VNaSi2O6 [C2/c] by r2SCANh -> volume per atom 11 A^3/atom [measured: volume = 10.67 Å³/atom (diffraction)]
rock-salt CaS [Fm-3m] by optB88-vdW -> Γ-point TO mode frequency 229 cm⁻¹ [measured: zone-centre TO phonon = 229 cm⁻¹]
K3Ta2AsS11 [Cc] by PBE -> cell parameter along the b axis 13.006 Å, unit-cell edge length c 9.720 Å, angle between the a and c axes 98.91 degrees
Ni3Sn-type LaAl3 [P63/mmc] by HSE06 -> volume per atom 22 A^3/atom